Computed values

Within PBE+U, orthorhombic Cr4V2O13 [Fmmm] is found to have an atomic volume of 11.7 Å3/atom.
2H-CuInO2 [P63/mmc] was studied in PBEsol, where its atomic volume equals 13.6 Å3/atom. When CuInO2 (R-3m) is measured, the volume is 13.60 Å³/atom (diffraction).
WTi3Se2Te6 [P3m1] (on the lattice of WMo3Se2Te6) was studied in PBE, where its D(E) averaged from about 0.4 eV below to about 0.4 eV above E_F equals 0.680 states/eV per atom.
rhombohedral ordered Ge0.25Si0.75 [R3m] (+1.5% biaxial strain in the (0001) plane) was studied in PBE, where its atomic volume equals 21.8 Å3/atom.
Within r2SCAN+D3(BJ), rhombohedral CdMgSn2O6 [R3] (+2.4% biaxial strain in the (11-20) plane) is found to have a calculated lowest direct band-gap energy E_dir of 2.094 eV.
Within r2SCAN, Pd2Si [Pnnm] is found to have a first-shell Si bond distance (max.) of 2.848 Å.
orthorhombic AlB5N3P3 [Amm2] (at 1.5 GPa) was studied in r2SCAN+rVV10 (remark: doubtful), where its D(E) averaged from about 0.4 eV below to about 0.4 eV above E_F equals 0.129 states/eV per atom.
Within PBEsol, tetragonal GeCuTe2 [P4/mmm] (remark: doubtful) is found to have a D(E) averaged from about 0.2 eV below to about 0.2 eV above E_F of 0.557 states/eV per atom and an average electron speed at the Fermi level of 5.640 10⁵ m/s.
Within MACE-MPA-0 (machine-learned potential), monoclinic AuCr2RuO4 [C2/m] (remark: not the ground state) is found to have a modulus of rigidity (Hill average) of 57.66 GPa and an E_Hill of 154.8 GPa.
Within LDA, trigonal MgZn2O3 [P3m1] is found to have a calculated bandgap of 1.25 eV. Experimentally, MgZn2O3 (alloy, P63mc) has a band gap of 3.99 eV (film, optical transmission).
cubic Pd3In [Pm-3m] was studied in PBE (remark: doubtful: it includes the strain energy of another functional's geometry), where its energy relative to the I4/mmm (form 1) phase equals 25.81 meV per atom.
Within PBE0@PBE, cubic Ca4SiIBr3 [P-43m] is found to have a calculated lowest direct band-gap energy E_dir of 1.730 eV.
LiGaGe-type LiZnSb was studied in PET-OMAD-S (machine-learned potential) (remark: without LO-TO splitting), where its highest-frequency Γ mode without LO–TO splitting equals 252 cm⁻¹.
Within PBEsol, orthorhombic Ga2Al2P3As [Amm2] (remark: without LO-TO splitting) is found to have a highest-frequency Γ mode without LO–TO splitting of 428 cm⁻¹.
Within LDA, antifluorite Na2Se is found to have an atomic volume of 24.6 Å3/atom. Experiment gives Na2Se (Fm-3m) a volume of 26.31 Å³/atom (diffraction).
Within HSE06, cubic Cs2NaScI6 [Fm-3m] is found to have a calculated bandgap of 3.44 eV. As measured, it has an optical gap of 3.1 eV (powder, diffuse reflectance).